When hexagonal YFrO2 (P63/mmc) is calculated with PET-MAD-S 1.6 (machine-learned potential), the volume is 19.6 Å^3/atom.
When tetragonal Cs2PoBr2Cl4 (I4/mmm) is calculated with r²SCAN, the volume is 35.4 Å^3/atom.
When tetragonal Pd5YSb (P4/mmm) is calculated with r²SCAN, the volume is 18.1 Å^3/atom.
When rock-salt NaBr (Fm-3m) is calculated with TM, the volume is 25.2 Å^3/atom. In the lab, it shows a volume of 26.65 Å³/atom (305 K, diffraction).
We ran r²SCAN+rVV10 on NiCoS2 (P-4m2) (+1.5% uniaxial strain along [100]) and found that its volume is 16.3 Å^3/atom.
We ran HSE on cubic InIrFeHf (F-43m) (+1.2% (110) biaxial strain) and found that its volume is 16.2 Å^3/atom.
We ran MACE-MPA-0+D3(BJ) (machine-learned potential) on SbSI (C2/m) and found that its volume is 29.6 Å^3/atom. In experiments on SbSI (Pnma), the volume is 29.73 Å³/atom (diffraction).
We ran vdW-DF3-opt1 on cubic ZrCa6Se8 (Fm-3m) and found that its volume is 26.3 Å^3/atom.
When cubic InAuMg (F-43m) is calculated with PET-OMat-S (machine-learned potential), the volume is 23.2 Å^3/atom.
We ran HISS on tetragonal TbNaO2 (I41/amd) (-0.5% (001) biaxial strain) and found that its volume is 13.8 Å^3/atom.
We ran PET-OMat-S (machine-learned potential) on TiVMo2O6 (R3) and found that its volume is 11.8 Å^3/atom.
We ran r²SCAN on tetragonal YC2 (I4/mmm) (-1% [110] uniaxial strain) and found that its volume is 13.8 Å^3/atom. Measurements on unstrained YC2 (I4/mmm) find a volume of 13.95 Å³/atom (diffraction).
When trigonal Zn4Be4S7Se (P3m1) is calculated with PET-OMat-S+D3(BJ) (machine-learned potential), the volume is 17.0 Å^3/atom.
We ran MACE-MPA-0 (machine-learned potential) on LiHfPtGa (F-43m) and found that its volume is 15.5 Å^3/atom.
When fluorite-type In2Au is calculated with SevenNet-0 (machine-learned potential), the volume is 25.0 Å^3/atom. In experiments on it, the volume is 22.91 Å³/atom (diffraction).
We ran r²SCAN on Au2AsPO8 (C2) and found that its volume is 14.7 Å^3/atom.